| Formula | Space group | Case | experiment | Theory | Remark | Result |
|---|---|---|---|---|---|---|
| LaY2SbN | Cmcm | - | - | r2SCAN | - | maximum local moment m_max 0.14 Bohr magnetons; magnetisation μ0M 0.00 T; spin polarization ratio at the Fermi energy (absolute value) 0.00 % |
| HfWC2 | P63/mmc | - | - | r2SCAN | - | bulk modulus B0 322 GPa |
| CoCr3Cl12 | C2/m | - | - | r2SCAN+U+rVV10 | - | interlayer sliding barrier 0.99 meV/Å² |
| Ni3Pt8Cu | C2/m | - | - | r2SCAN | - | E_f -0.12 eV per atom |
| CaGa2Si2(0001) surface | P-3m1 | - | - | r2SCAN | - | vacuum work function 4.76 eV |
| ScGaO3 | C2/m | - | - | HSE06 | - | E_f -2.86 eV per atom |
| ordered NaMo3Se1.5S1.5 | P-3 | - | - | r2SCAN+rVV10 | - | bulk modulus B0 48 GPa |
| Si2OCl6 | C2/c | - | - | r2SCAN+rVV10 | - | E_f -1.74 eV per atom |
| NdCoSi | I41md | - | - | r2SCAN+rVV10 | - | average volume per atom 19.4 A^3/atom |
| Pd3Au3Zn2Al4 | P-3m1 | (0001) surface | - | r2SCAN | - | specific surface energy 1.25 J/m^2 |
| W3GaSi5 | C2 | (001) surface | - | r2SCAN | - | specific surface energy 2.13 J/m^2 |
| LiTlCd2Te4 | I-42m | - | - | r2SCAN+rVV10 | - | magnetic moment 0.00 Bohr magnetons per atom |
| Ca4Cu3Ga | Amm2 | - | - | PBEsol | - | E_f -0.18 eV per atom |
| Ca3Pt2 | C2/m | - | - | r2SCAN | - | modulus of rigidity (G) 21 GPa; tensile modulus 54 GPa |
| MgZnAl2O5 | P3m1 | - | - | r2SCAN | - | bulk modulus B0 189 GPa |
| ZrGa2Ge | Amm2 | - | - | r2SCAN | - | calculated bandgap 0.00 eV |
| ErPt2Ga | P63/mmc | - | - | r2SCAN | - | average volume per atom 18.2 A^3/atom |
| K3Nb3O6(BO3)2 | Pmc21 | - | - | derived from HSE06, and from the study of self-trapping (r2SCAN, with the carrier's self-interaction removed) | - | calculated band gap minus the self-trapped hole level depth 1.95 eV |
| 2H-molybdenum(IV) telluride | - | - | band gap 0.88 eV (2H, 300 K, infrared measurement at ambient conditions) | HSE06 | - | calculated bandgap 1.13 eV |
| MgZr2TiN4 | R-3m | - | - | MS2 | - | average volume per atom 11.0 A^3/atom |
| RbTaNb2O8 | Cmc21 | - | - | r2SCAN+rVV10 | - | magnetic moment 0.00 Bohr magnetons per atom |
| Ba3PbO5(201) surface | P4/ncc | - | - | r2SCAN+rVV10 | perhaps lowered by a distortion | specific surface energy 0.79 J/m^2 |
| Sr2ZnGe2OSe6 | P-421m | - | - | r2SCAN+rVV10 | - | average volume per atom 25.6 A^3/atom |
| KBiTe2 | Fd-3m | - | - | DD-RSH-CAM with spin-orbit coupling | - | calculated bandgap difference (lowest direct − fundamental, DD-RSH-CAM) 0.26 eV |